DFT results

Compound & Symmetry & Case & Method & Remark & Result & experiment \\
\hline
TiPtCuZn & I$\bar{4}$m2, No. 119 & - & MACE-MPA-0 (machine-learned potential) & - & stiffness matrix element C11 248.6 GPa; stiffness matrix element C12 67.51 GPa; stiffness matrix element C13 151.1 GPa; stiffness matrix element C33 160.4 GPa; stiffness matrix element C44 75.78 GPa & - \\
ScInGa2N4 & P3m1 & at 1.5 GPa & r2SCAN & - & V/N 13.1 A^3/atom & - \\
CsRb$_{3}$Fe$_{2}$O$_{4}$ & Amm2, No. 38 & - & PBEsol & - & V/N 23.1 A^3/atom & - \\
Ba$_{2}$IrZnN & P4/mmm, No. 123 & - & PBEsol & - & unit-cell edge length a 5.699 Å; c lattice constant 3.753 Å; crystal density 7.442 g/cm3; mean nearest-neighbour distance 2.573 Å & - \\
HgMg3SeTe3 & P3m1 & - & r2SCAN & - & calculated E$_{gap}$ 1.05 eV & - \\
CdGaSbTe & R3m, No. 160 & - & PET-OMAD-S (machine-learned potential) & - & bulk modulus K 41 GPa & - \\
Mg$_{2}$Cu$_{3}$P & R$\bar{3}$m, No. 166 & in the Mg$_{2}$Cu$_{3}$As lattice & r2SCAN-L & - & density of states N(E) averaged over approximately E$_{F}$ ± 0.2 eV 0.278 states/eV per atom & - \\
Sr2Au2ZnSi5 & Amm2 & - & PBEsol & - & S-wave velocity of the polycrystalline material 2.320 km s⁻¹; θ$_{D}$ from elastic constants 288.3 K & - \\
Ca$_{3}$LaAl$_{8}$ & P3m1, No. 156 & - & PBEsol & - & density of states N(E) averaged over approximately E$_{F}$ ± 0.4 eV 0.524 states/eV per atom & - \\
Zn$_{2}$Co$_{2}$N & P4/mmm, No. 123 & - & vdW-DF2 & doubtful: the cell and its end members may not have kept one structure & mixing energy relative to Co$_{4}$N and Zn$_{4}$N in the Pm$\bar{3}$m structure -68.28 meV/atom & - \\
Be$_{2}$Au & Fd$\bar{3}$m, No. 227 & in the Be$_{2}$Cu lattice & SCAN & - & density of states N(E) averaged over approximately E$_{F}$ ± 0.2 eV 0.102 states/eV per atom & - \\
β-K2SO4-type Ba$_{2}$SiO$_{4}$ & - & - & HSE06 & - & V/N 16.0 A^3/atom & volume = 15.84 Å³/atom (diffraction) \\